Simulation summary

When Mo (Im-3m) is measured, the volume is 15.59 Å³/atom (diffraction). We ran RPBE on Mo (P63/mmc) and found that its cell volume per atom is 16.4 Å^3/atom. When ordered Hf0.5Ti0.5NbN2 (P2/m) (biaxial ε_∥ = -0.75%, (001) plane) is calculated with PBE, the density of states within about 0.2 eV of the Fermi energy is 0.417 states/eV per atom, the strain energy is 1.821 meV per atom and the mean biaxial stress (tension positive) is -3.501 GPa.